First-principles data

r2SCAN run on cubic Sc₃Ru₄In in Im3̄m, (100) facet finished: surface energy = 2.0 J/m2
HSE06 run on tetragonal BeGa₂SnAs₄ in I4̄ finished: theoretical least direct gap = 1.43 eV, theoretical band gap with spin-orbit coupling = 1.16 eV
r²SCAN+rVV10, from the Fermi surface run on HfGeSi in Cmcm finished: mean plasma frequency = 4.06 eV
r2SCAN run on hexagonal PdBe₂ in P6₃/mmc finished: bulk modulus = 172 GPa
HSE06 run on hexagonal ScAlO₃ in P6₃/mmc finished: volume = 10 Å³/atom [observed: ScAlO3 (Pnma): volume = 9.30 Å³/atom (293 K, diffraction)]
r2SCAN run on rhombohedral SrHfS₃ in R3̄, (112̄0) facet finished: surface energy = 0.5 J/m2
r²SCAN+U run on AlRh3Ir8V12O48 in C2/m, temperature: 300, grain: 50 finished: share of the heat-carrying phonons' scattering that is by four-phonon collisions at 300 K by the Boltzmann equation in r2SCAN+U = 2.8 %, free path beyond which half of the heat is carried at 300 K by the Boltzmann equation in r2SCAN+U = 219.6 nm
r²SCAN+U run on monoclinic CsV₃O₈ in P2₁/m finished: shear modulus = 17 GPa, Young's modulus = 43 GPa
HSE06+D3 run on trigonal MgGeS₂ in P3̄m1 finished: theoretical band gap = 0.8 eV
r2SCAN run on tetragonal Ga₄BiSb₃ in I4̄2m finished: volume = 30 Å³/atom
r2SCAN run on Mo3C2 in R-3m finished: density = 8.88 g/cm³, cohesive energy = 6.39 eV/atom, states at Fermi level = 0.558 per eV per atom
anisotropic Eliashberg theory in r²SCAN run on trigonal Nb₂B₂C in P3̄m1 finished: superconducting temperature by anisotropic Eliashberg theory in r2SCAN = 6.8 K
r2SCAN run on trigonal Sc₄SbSeBr₄ in P3m1 finished: contrast of the reflectance between polarisations at 555 nm = 21 points
r²SCAN+rVV10 run on orthorhombic Bi₇Ga₂O₁₁ in Aem2 finished: volume = 17 Å³/atom
r2SCAN run on orthorhombic AlReO₄ in Cmmm finished: ratio of the second-greatest to the greatest of the three principal plasma energies = 0.90, share of sunlight that a flat surface absorbs = 77 %, transmittance of daylight through a film 10 nm thick = 89 %, plasmonic quality −ε1/ε2 at 633 nm = 0.00, reflectance at 633 nm = 21 %, contrast of the reflectance between polarisations at 633 nm = 21 points
r2SCAN run on Ba3AuSn22 in R3m finished: formation energy = -0.2 eV/atom